Simulation summary

- intermetallic VW in #227, biaxial ε_∥ = -0.75%, (111) plane: PBEsol (remark: without LO-TO splitting) highest phonon wavenumber at q = 0 (without LO–TO splitting) 297 cm^-1
- AsB4N2P in #6, under 3 GPa: AM05 average volume per atom 8.8 Å^3/atom
- CdBeZn2S4 in P3m1, +6.75% shear strain between [1-100] and [0001]: PBEsol static ε_r 9.0
- InNbO4 (indium orthoniobate) in #12: r2SCAN average volume per atom 14.3 Å^3/atom; vs measured: InNbO4 (P2/c): volume = 11.96 Å³/atom (diffraction)
- TiSiO4 (titanium orthosilicate) in #13: r²SCAN+rVV10 formation energy from the elements -3.12 eV per atom
- H2Rb2Te in #15: r2SCAN average volume per atom 31.2 Å^3/atom
- AlB2P3 in #156, [0001] axis strained uniaxially by -1.5%: HSEsol calculated lowest direct bandgap 2.343 eV
- TaNbAsP in Pc: SOGGA compression modulus 203 GPa